DFT results

- (11-20)-oriented ordered In0.75Ga0.25As0.25Sb0.75 surface (R3m, No. 160), t_film = 4.5 Å: r2SCAN+D3(BJ) E_vac − E_CBM 3.7 eV
- (010)-oriented ordered Mg0.5Hg0.5Se surface (Cm, No. 8), t_film = 6.4 Å: r2SCAN E_vac − E_CBM 4.0 eV
- GeS (P3m1, No. 156), 2D sheet, N = 3 layers: r2SCAN+rVV10 (remark: doubtful) E_vac − E_CBM 5.3 eV; vs measured: GeS (Pnma): electron affinity = 4.11 eV (photoemission ionisation energy minus band gap)
- (010)-oriented ordered GaP0.2As0.4Sb0.4 surface (Cm, No. 8), t_film = 4.1 Å: HISS E_vac − E_CBM 3.6 eV
- (11-20)-oriented ordered Ga0.2Al0.8P0.4As0.6 surface (R3m, No. 160), t_film = 7.9 Å: rMGGAC E_vac − E_CBM 4.1 eV
- Ba2SrS3, (100) surface slab, ~11 Å thick ({110} of the parent cubic lattice), outermost Ba replaced by Pb: HSE06 E_vac − E_CBM 3.5 eV
- (11-20)-oriented ordered Mg0.2Cd0.8S surface (R3m, No. 160), t_film = 4.1 Å: r2SCAN E_vac − E_CBM 3.6 eV
- (11-20)-oriented ordered Hg0.25Zn0.75Se surface (P3m1, No. 156), t_film = 6.1 Å: optB88-vdW E_vac − E_CBM 4.0 eV
- NaBGeO4 (I-4), (100) surface, 12.1 Å film: vdW-DF-cx E_vac − E_CBM 4.2 eV
- (100)-oriented AgAlS2 surface (Pna21, No. 33), t_film = 6.6 Å: PBEsol E_vac − E_CBM 3.5 eV
- SrS2O6 (R3, No. 146), 2D sheet, N = 2 layers: N12-SX E_vac − E_CBM 1.6 eV
- KGeTe3 (P-1), (001) surface, 6.5 Å film: r2SCAN E_vac − E_CBM 3.4 eV
- (010)-oriented K2W2O7 surface (P21/c, No. 14), t_film = 6.9 Å: r2SCAN E_vac − E_CBM 3.1 eV
- Mg3Hf2TiN6, (100) surface slab, about 13 Å thick, orientation given in the ordered crystal's axes, with calcium in place of the outermost magnesium: HSE06 E_vac − E_CBM 1.4 eV
- (100)-oriented YMoN3 surface (Ama2, No. 40), t_film = 3.7 Å: r2SCAN E_vac − E_CBM 2.9 eV
- (100)-oriented ordered Mg0.2Hg0.4Zn0.4Te surface (I-4m2, No. 119), t_film = 4.5 Å: PBEsol+D3 E_vac − E_CBM 3.3 eV
- (100)-oriented Zn2TaN3 surface (Cmc21, No. 36), t_film = 14.6 Å: SCAN+rVV10 E_vac − E_CBM 3.2 eV
- (001)-oriented IrAsTe surface (P21/c, No. 14), t_film = 15.5 Å: LAK E_vac − E_CBM 4.5 eV
- Al5P2AsSb2 (Imm2), (100) surface, 6.1 Å film: r2SCAN E_vac − E_CBM 5.0 eV
- (110)-oriented K2PdF4 surface (C2/m, No. 12), t_film = 15.0 Å: r2SCAN E_vac − E_CBM 2.6 eV
- (11-20)-oriented Ca2AgAuAs2 surface (P-6m2, No. 187), t_film = 4.4 Å: r2SCAN E_vac − E_CBM 3.4 eV
- RbAu2PSe4 (I222), (010) surface, 12.0 Å film: TM E_vac − E_CBM 3.5 eV
- (110)-oriented Rb2KCoH6 surface (Fm-3m, No. 225), t_film = 8.8 Å: PBEsol E_vac − E_CBM 1.8 eV
- ScInSe2 (R3m), (11-20) surface, 3.8 Å film: r2SCAN E_vac − E_CBM 3.6 eV